First-principles data

formula	symmetry	case	method	remark	result	observed
monoclinic RaS$_2$	No. 15	substitutional Se on the S site, 1-in-16 replacement	PBEsol	-	substitution energy 0.20 eV	-
rhombohedral Ru$_4$Ir	No. 166	-	PBEsol	-	V/N 13.5 Å^3/atom	-
La3Te2S	P-3m1	-	r2SCAN	-	unit cell dimension a 4.403 Å; lattice constant c 11.13 Å	-
tetragonal Pt$_5$Cu	No. 123	-	PBEsol	-	near-Fermi-level density of states (DOS, window half-width ≈ 0.4 eV) 1.326 states/eV per atom	-
monoclinic ordered Hg$_{0.5}$Zn$_{0.5}$S$_{0.75}$Se$_{0.25}$	No. 8	-	SOGGA11	-	V/N 25.3 Å^3/atom	-
orthorhombic ordered Mg$_{0.2}$Cd$_{0.4}$Hg$_{0.4}$S	No. 44	neutral S interstitial, relative to the pure elements, supercell of 30 atoms	PBEsol	-	energy of formation 1.31 eV	-
Co2Pt3	I4/mmm	-	mBEEF	doubtful: it includes the strain energy of another functional's geometry	heat of formation -0.20 eV per atom	-
orthorhombic lanthanum titanium trioxide	-	substitutional Bi on the Ti site, 1-in-8 replacement	PBEsol	-	substitution energy 7.12 eV	-
Mo2Se3Te	P-1	-	HISS	-	theoretical bandgap energy 0.00 eV	Mo2Se3Te (alloy, P63/mmc): optical gap 1.42 eV (1 layer, photoluminescence peak)
triclinic Cu$_3$Nb$_2$O$_8$(001) surface	No. 2	thickness t = 17.3 Å	PBEsol	not the ground state	near-Fermi-level density of states (DOS, window half-width ≈ 0.2 eV) 0.205 states/eV per atom; spin polarization near E$_F$ 22.32 %; largest local spin magnetic moment μ$_{spin}$ 0.575 μB	-
monoclinic Pd$_2$GeO$_6$	No. 12	2D sheet, 2 ML	r2SCAN+D3(BJ)-ATM	-	effective mass of electrons 1.16 m_e	-
hexagonal SrRhAs	No. 194	-	PET-OMat-S (machine-learned potential)	-	V/N 23.8 Å^3/atom	-
orthorhombic Ti$_3$Pt$_2$PdZn$_2$Al(010) surface	No. 38	thickness t = 12.8 Å	r2SCAN	-	near-Fermi-level density of states (DOS, window half-width ≈ 0.2 eV) 0.787 states/eV per atom	-
Ta3Ni2	I4/mmm	-	SevenNet-0 (machine-learned potential)	-	V/N 15.3 Å^3/atom	-
Ta5Nb3C8	P4/mmm	neutral Nb vacancy (site 1 of 2), 32-atom cell, from the pure elements	HSE06	doubtful: it includes the strain energy of another functional's geometry	energy of formation 4.58 eV	-
cubic CrRh$_3$(111) surface	No. 221	thickness t = 8.6 Å	r2SCAN	-	surface energy per unit area 2.18 J m⁻²	-
monoclinic CsAgS$_3$	No. 15	-	TASK	doubtful	direction-averaged hole mass m$_h$ (harmonic mean) 3.594 m_e	-
PtAu3	-	(11-20) film, about 7 Å thick ({110} on the underlying cubic axes), with Ni for the outermost Au	PBEsol	-	E$_{vac}$ − E$_F$ 4.68 eV	-
Ge3Si	R3m	In substituting for Ge (site 1 of 6), 1 in 24	HSE06	doubtful	theoretical largest energy gap near the Fermi level 0.524 eV; total spin magnetic moment of the cell 0.000 μB; largest local spin magnetic moment μ$_{spin}$ 0.000 μB	-
BaAlSnH	P3m1	(11-20) surface, 6.9 Å film	PET-OMat-S (machine-learned potential)	-	surface energy per unit area 0.67 J m⁻²	-
tetragonal CaAg$_2$SnS$_4$	No. 121	-	vdW-DF2	-	effective mass of electrons 0.21 m_e	-
monoclinic Y$_3$Ag$_2$Si$_4$	No. 12	neutral Si interstitial, simulation box of 27 atoms	HISS	-	near-Fermi-level density of states (DOS, window half-width ≈ 0.4 eV) 0.240 states/eV per atom	-
MgTl2SiSe4	I-42m	-	PET-OMat-S (machine-learned potential)	-	highest Γ-point phonon frequency of the simulation cell 398.1 cm⁻¹	-
orthorhombic Ba$_2$CuZn	No. 38	-	r2SCAN	-	near-Fermi-level density of states (DOS, window half-width ≈ 0.2 eV) 0.814 states/eV per atom; avg. Fermi velocity v$_F$ 3.430 10⁵ m/s	-